{"formula": "CrN", "sg": "P-6m2, hexagonal", "case": "fixed WN cell", "expt.": "CrN (Fm-3m): highest zone-centre phonon 403 cm⁻¹ (film, 300 K, far-infrared ellipsometry)", "xc": "GGA-PBE", "remark": "without LO-TO splitting", "highest zone-center phonon [cm⁻¹]": 315}
{"formula": "SnZrNb2S8", "sg": "P3m1", "case": "+0.8% biaxial strain in the (0001) plane", "xc": "GFN1-xTB (tight binding)", "remark": "doubtful: it relaxed to a cell whose proportions differ from the given one's by over 8%", "volume [Å³ per atom]": 17.8}